DFT results

Within EAM (force field), the (100) surface of PdAu3 in I4/mmm (6.1 Å thick layer) is found to have a surface energy of 1.15 J/m².
The Se_{Sb} defect (next to 1 Al and 3 Ga) in Ga2AlPSb2 in P3m1 (1 out of 8) was studied in r2SCAN meta-GGA, where its density of states N(E) averaged over approximately E_F ± 0.4 eV equals 0.170 states/eV per atom.
MnCoBi3Sb in Pm was studied in GGA-PBE, where its ρ equals 9.913 g/cm^3, its average nearest-neighbor distance equals 2.630 Å, its unit-cell edge length a equals 5.842 Å, its unit-cell edge length b equals 3.627 Å, its cell parameter along the c axis equals 6.819 Å and its angle β between the conventional lattice vectors a and c equals 90.85 degrees.
The Cl_{C} defect in Zr2CSn MAX phase (1 out of 8) was studied in GGA-PBE, where its substitution energy E_sub equals 1.65 eV.
ordered Hg0.8Zn0.2Se in R3m was studied in Stillinger-Weber (force field) (remark: without LO-TO splitting), where its highest Γ-point phonon frequency equals 310 cm^-1.
HfWCN in P3m1 was studied in GGA-PBEsol, where its mean atomic volume equals 11.0 Å³/atom.
ZrV2H4 in I4_1/a was studied in optB86b-vdW, where its ΔH_f equals -0.35 eV per atom.
Within GGA-PBE, the neutral V_{Si} defect in SiO2 (silica) in Fddd (36-atom supercell, Si-rich conditions) (remark: doubtful: it includes the strain energy of another functional's geometry) is found to have a defect formation energy of 15.35 eV.
Within r2SCAN meta-GGA, the neutral V_{N} defect in Nb2CN in R-3m (28-atom simulation cell, with respect to the elemental phases) is found to have a defect formation energy of 1.71 eV.
CdZnSn2O6 in R3 was studied in GGA-PBE, where its theoretical widest gap in the density of states around E_F equals 1.096 eV and its theoretical HOMO-LUMO energy gap ΔE_HL equals 1.096 eV.
Within GGA-PBE, the (110) surface of MnZn in Pm-3m (12.5 Å thick layer) is found to have a WF of 4.43 eV.
Within DFT-LDA, the (110) surface of C1b NiMnSb (4.1 Å thick layer) (remark: doubtful: the average over energy may be far from the value at the Fermi level itself, and can even change the other way) is found to have a spin polarization P close to the Fermi level of 70.24 %.
Within GGA-PBEsol, the neutral C_{i} defect in BaPtSi3 in I4mm (25-atom simulation cell, with respect to the elemental phases) is found to have a defect formation energy of 1.65 eV.
Within DFT-LDA, the (11-20) surface of Ga2In3As5 in R3m (8.4 Å film) (remark: doubtful: it includes the strain energy of another functional's geometry) is found to have a surface energy of 0.65 J/m².
Within GGA-PBE, TiRuIrAl in Cmm2 (+3.6% biaxial strain in the (110) plane) is found to have a theoretical HOMO-LUMO energy gap ΔE_HL of 0.000 eV.
The S_{Se} defect (7-fold site) in Na6ZnSe4 in P6_3mc (1 out of 16) was studied in HSE06@PBE, where its theoretical widest gap in the density of states around E_F equals 2.636 eV and its theoretical HOMO-LUMO energy gap ΔE_HL equals 2.636 eV. When undoped Na6ZnSe4 (P63mc) is measured, the band gap is 3.0 eV (powder, diffuse reflectance).
The neutral V_{As} defect in ordered AlP0.25As0.5Sb0.25 in P-42m (64-atom simulation cell, with respect to the elemental phases) was studied in r2SCAN meta-GGA, where its defect formation energy equals 3.85 eV.
The (11-20) surface of ordered LiAgCl1.5Br0.5 in R3m (7.6 Å thick layer) was studied in GGA-PBEsol, where its ionization potential (IP) equals 6.09 eV.
The neutral Ge_{Sn} defect (next to 1 Ge and 3 Sn) in ordered Sn0.5Ge0.25Si0.25 in R3m (simulation box of 28 atoms) was studied in GGA-PBE (remark: doubtful), where its density of states N(E) averaged over approximately E_F ± 0.4 eV equals 0.183 states/eV per atom.
Within PBE+D3(BJ), the neutral Sn_{i} defect in SnSSe in P3m1 (simulation box of 36 atoms) is found to have a maximum host-atom displacement of 0.383 Å.
LaTaN2O in Fmmm was studied in HSEsol, where its theoretical direct gap E_g,dir equals 1.625 eV. As measured, LaTaN2O (alloy, Imma) has a band gap of 2.0 eV (optical measurement).
The Co_{Ni} defect (9-fold site) in Ni2Al5 in P6_3/mmc (1 out of 8) was studied in optB88-vdW, where its density of states N(E) averaged over approximately E_F ± 0.4 eV equals 0.345 states/eV per atom.
Within GGA-PBEsol, the neutral V_{As} defect (next to 3 Al and 1 In) in In2Ga3Al2As7 in P1 (simulation box of 28 atoms) is found to have an average outward movement of the atoms coordinating the defect site of -0.250 Å and a maximum host-atom displacement of 1.006 Å.
Sn (tin) in I4/mmm was studied in r2SCAN meta-GGA, where its mean atomic volume equals 37.5 Å³/atom. Experiment gives Sn (I41/amd) a volume of 27.05 Å³/atom (diffraction).
Within HSE06@PBE, RbNaClI in P4mm is found to have a theoretical electronic band gap of 4.60 eV.
GaAs (gallium arsenide) in P-3m1 was studied in r2SCAN meta-GGA, where its density of states N(E) averaged over approximately E_F ± 0.4 eV equals 0.435 states/eV per atom.
Within r2SCAN meta-GGA, WC-type tantalum carbide is found to have a mean atomic volume of 11.5 Å³/atom. In experiments on TaC (Fm-3m), the volume is 11.04 Å³/atom (diffraction).
Hf2TiC3 in Immm was studied in PW91, where its density of states N(E) averaged over approximately E_F ± 0.2 eV equals 0.144 states/eV per atom.
WMo2 in Fmmm was studied in DFT-LDA, where its mean atomic volume equals 15.3 Å³/atom.
Within GGA-PBEsol, Ni3Sn2Bi2 in C2/m is found to have a unit-cell edge length a of 12.40 Å, a unit-cell edge length b of 4.085 Å, a cell parameter along the c axis of 5.452 Å, a ρ of 10.42 g/cm^3, an average nearest-neighbor distance of 2.626 Å and an angle β between the conventional lattice vectors a and c of 106.5 degrees.
Within r2SCAN meta-GGA, a free-standing 2D crystal of SnCuO2 in P4mm (N = 3 layers) (remark: doubtful: it includes the strain energy of another functional's geometry) is found to have a cleavage energy of -0.02 J/m².
Ti2WMoSi4 in Pmm2 was studied in MS2, where its density of states N(E) averaged over approximately E_F ± 0.4 eV equals 0.404 states/eV per atom.